Q: What does r2SCAN give for MgSn2P2 (R-3m)?
A: The density of states within about 0.2 eV of the Fermi level is 0.250 states/eV per atom, the shear modulus (Hill average) is 32.15 GPa, the Young's modulus (Hill average) is 80.54 GPa, the elastic constant C11 is 108.4 GPa, the elastic constant C12 is 45.86 GPa and the elastic constant C13 is 29.44 GPa.

Task: estimate the PBEsol result for Ga2SiO (I-42d).
Answer: density of states within about 0.2 eV of the Fermi level 0.065 states/eV per atom

Q: What does r²SCAN-L give for rhombohedral Ta3Mo4 (R3m)?
A: The density of states within about 0.2 eV of the Fermi level is 0.531 states/eV per atom.

Task: estimate the r2SCAN result for tetragonal Ca2Au4GaGe3 (P-4m2) ([001] axis strained uniaxially by +1%).
Answer: density of states within about 0.2 eV of the Fermi level 0.387 states/eV per atom

Task: estimate the PBEsol result for RhCd3Cu4 (I4/mmm).
Answer: density of states within about 0.2 eV of the Fermi level 0.370 states/eV per atom

Task: estimate the PBEsol result for MgMn2SeTe2 (Immm) (remark: not the ground state).
Answer: density of states within about 0.2 eV of the Fermi level 0.433 states/eV per atom, spin polarisation near the Fermi level -8.32 % and largest spin moment on one atom 4.222 μB

Task: estimate the PBEsol result for monoclinic PtCu (C2) (-3.6% (100) biaxial strain, out-of-plane dimension fixed) (remark: doubtful: the k-mesh, or the interpolation on it, may be too coarse).
Answer: density of states within about 0.2 eV of the Fermi level 0.631 states/eV per atom

Q: What does PBEsol give for MoPt3Co2 (P-6m2)?
A: The density of states within about 0.2 eV of the Fermi level is 1.112 states/eV per atom, the spin polarisation near the Fermi level is -30.60 % and the largest spin moment on one atom is 1.865 μB.

Task: estimate the LDA result for B20 MnSi (P213) (+1.5% uniaxial strain along [001]).
Answer: density of states within about 0.2 eV of the Fermi level 0.890 states/eV per atom, spin polarisation near the Fermi level -16.52 % and largest spin moment on one atom 0.784 μB
Experiment gives unstrained MnSi (cubic B20, P213) an ordered moment of 0.4 μB (for Mn, 0 K).

Q: What does PBEsol give for trigonal Pt2Ni3Si4 (P3m1)?
A: The density of states within about 0.2 eV of the Fermi level is 0.472 states/eV per atom.

Q: What does HSE06 give for WIr4Ag3 (I4/mmm)?
A: The density of states within about 0.2 eV of the Fermi level is 0.704 states/eV per atom, the shear modulus (Hill average) is 79.78 GPa, the Young's modulus (Hill average) is 213.4 GPa, the elastic constant C11 is 318.1 GPa, the elastic constant C12 is 157.2 GPa and the elastic constant C13 is 191.6 GPa.

Q: What does LAK give for rhombohedral Ta3Ti5 (R32) (using the Ta3W5 cell parameters)?
A: The density of states within about 0.2 eV of the Fermi level is 1.314 states/eV per atom.